Calculated properties

* Rb3Ag in P21/m, spin-orbit: if heavy: r²SCAN with the coupling to phonons Sommerfeld constant from r2SCAN with any spin-orbit coupling correction included 5.57 mJ/(mol K²)
* Cs4GaAlBi4 in Pnma, temperature: 300: Boltzmann equation in r²SCAN directionally averaged lattice contribution to the thermal conductivity at 300 K (DFT, r2SCAN) 0.23 W/m-K, lowest principal lattice thermal conductivity at 300 K from the phonon Boltzmann equation with r2SCAN force constants 0.19 W/m-K, max/min LTC anisotropy at 300 K (DFT-r2SCAN + BTE) 1.31, mean phonon Γ/ω at 300 K (r2SCAN BTE) 3.66 %, wave-like tunneling fraction of the lattice thermal conductivity at 300 K from the Boltzmann transport equation with r2SCAN 27.52 %
* AgAuAs$_{2}$Te$_{2}$ in P2$_{1}$: HSE06 hybrid DFT calculated smallest valence-to-conduction band separation at the same k-point 0.26 eV
* La$_{2}$NbCo$_{3}$Be$_{12}$ in P6/mmm: r2SCAN meta-GGA largest atomic magnetic moment 1.26 μ_B, magnetization 0.00 T, magnitude of the spin polarization at the Fermi level 0.00 %, E(lowest non-FM order) − E(FM) -44 meV per magnetic atom
* NaPrS$_{2}$ in P4/mmm: r²SCAN+rVV10 G-modulus 40 GPa, elastic modulus (E) 99 GPa
* ZnAu$_{2}$GeS$_{4}$ in P$\bar{4}$, temperature: 300: Boltzmann equation in PET-MAD, on a structure that the potential relaxed and DFT didn't mean lattice thermal conductivity κ$_{L}$ at 300 K (BTE, machine learning potential) 2.50 W/m-K, κ$_{L}$ along the highest-κ$_{L}$ direction (BTE, MLIP, 300 K) 4.05 W/m-K, min. principal κ$_{L}$ (300 K, BTE, MLIP) 1.72 W/m-K, κ$_{L}$,max/κ$_{L}$,min at 300 K (MLIP, BTE) 2.36, direction-averaged LTC in the isotopically pure limit at 300 K (MLP-based phonon BTE) 2.55 W/m-K, average phonon broadening relative to mode frequency at 300 K from the BTE with a machine-learning force field 1.99 %
* W3O8 in Cmmm: r2SCAN meta-GGA heat of formation -2.25 eV per atom [expt.: W3O8 (phase not stated): formation enthalpy -2270 kJ/mol]
* Cu$_{3}$BeTe$_{4}$ in I$\bar{4}$2m, spin-orbit: if heavy: Ziman's formula (on r²SCAN's electron-phonon coupling, with PBEsol's spin-orbit correction) relative increase in electron-phonon resistivity with temperature at 300 K in r²SCAN (spin-orbit correction included, if any) 0.352 % per K
* Ca2ScO3 in Immm: r²SCAN with the coupling to phonons Sommerfeld constant from r2SCAN with any spin-orbit coupling correction included 5.22 mJ/(mol K²)
* AlGe2P in Pmm2, temperature: 300: HSE06 hybrid DFT κ$_{ph}$ at 300 K along the most thermally conductive direction, from the BTE at the HSE06 level 37.06 W/m-K, average isotopically pure lattice thermal conductivity at 300 K (BTE, HSE06) 28.33 W/m-K, four-phonon scattering rate normalized to the total rate for heat-carrying phonons at 300 K (BTE at the HSE06 level) 6.4 %, phonon mean free path at 50% cumulative lattice thermal conductivity at 300 K (BTE, HSE06) 221.6 nm, lattice thermal conductivity κ$_{a}$ at 300 K (Boltzmann transport, HSE06 hybrid functional) 37.06 W/m-K, κ$_{L}$ along b at 300 K (BTE, HSE06) 15.55 W/m-K
* Ba$_{2}$InNpS$_{6}$ in P2$_{1}$/c: r2SCAN meta-GGA bulk modulus 63 GPa
* HfIr in P21/m, no spin: r2SCAN meta-GGA heat of formation -1.00 eV per atom [expt.: HfIr (phase not stated): formation enthalpy -196.1 kJ/mol (crystal structure not reported)]
* Li$_{2}$ThP$_{2}$ in P$\bar{3}$m1, (0001) facet: r²SCAN+rVV10 surface energy per unit area 0.49 J/m²
* K$_{7}$Ba$_{5}$Cu$_{7}$O$_{12}$ in C2/m: r²SCAN+U total magnetic moment per atom 0.00 Bohr magnetons per atom
* Ag$_{2}$CdSiTe$_{4}$ in I$\bar{4}$2m: HSE06+D3 calculated smallest valence-to-conduction band separation at the same k-point 1.24 eV, calculated SOC-corrected band gap 1.01 eV, D$_{calc}$ 6.01 g/cm3, energy above the convex hull of competing phases 18 meV per atom
* MgRh$_{2}$PdBi$_{2}$ in Cmmm, spin-orbit: if heavy: the Boltzmann equation for a metal (on r²SCAN's electron-phonon coupling, with PBEsol's spin-orbit correction) ρ$_{ph}$(300 K) from r2SCAN with any SOC correction 39.64 μΩ-cm, ρ$_{ph}$(300 K) along the best-conducting direction (r2SCAN, SOC-corrected where applicable) 17.83 μΩ-cm, resistivity along the most resistive direction divided by that along the least resistive (r²SCAN, any spin-orbit correction included) 6.30, electron λ$_{mfp}$ (300 K, r2SCAN, any SOC correction applied) 5.1 nm, Drude momentum relaxation time of electrons at 300 K in r2SCAN, with any spin-orbit coupling correction included 8.2 fs, 300 K resistivity of 8-nm-wide square nanowires from r2SCAN, corrected for spin-orbit interaction where applicable 21.6 μΩ-cm
* Li$_{2}$Sr$_{4}$Ca$_{7}$Si$_{4}$S$_{14}$ in P$\bar{3}$m1: r²SCAN+rVV10 bulk modulus 59 GPa
* chalcopyrite copper gallium sulfide, (101) facet: r2SCAN meta-GGA surface energy per unit area 0.59 J/m²
* La$_{2}$BiO$_{2}$ in I4/mmm: r2SCAN meta-GGA volume 23.6 Å³ per atom
* K4BeSb2 in R-3m, start: r²SCAN: GW (G0W0 from r²SCAN) calculated electronic band gap 2.30 eV
* W$_{2}$Mo$_{2}$P$_{3}$Te$_{2}$ in R3m: r²SCAN+D4 volume 17.8 Å³ per atom
* wurtzite AlP in P63mc: r²SCAN+rVV10 heat of formation -0.72 eV per atom [expt.: AlP (zincblende, F-43m): formation enthalpy -164.4 kJ/mol (298.15 K)]
* paracostibite (cobalt antimony sulfide), temperature: 300: r2SCAN meta-GGA lattice thermal conductivity along the most conductive direction at 300 K (BTE, r2SCAN) 17.57 W/m-K, κ$_{L}$ (avg., isotopically pure, 300 K, r2SCAN-BTE) 15.62 W/m-K, four-phonon scattering fraction for heat-carrying modes at 300 K from the Boltzmann transport equation with r2SCAN 2.0 %, phonon mean free path at 50% cumulative lattice thermal conductivity at 300 K (BTE, r2SCAN) 111.8 nm, lattice thermal conductivity κ$_{a}$ at 300 K from r2SCAN BTE calculations 15.89 W/m-K, phonon thermal conductivity along b at 300 K from r²SCAN Boltzmann transport calculations 17.57 W/m-K [expt.: thermal conductivity 7.86 W/(m K) (polycrystal, 98% dense, 300 K, laser flash with DSC heat capacity)]
* Cs5NiO2(O2)2 in P1, temperature: 300: Boltzmann equation in r²SCAN+U mean phonon Γ/ω at 300 K (r2SCAN+U BTE) 6.97 %, relative contribution of phonon coherences to the lattice thermal conductivity at 300 K (BTE, r2SCAN+U) 23.67 %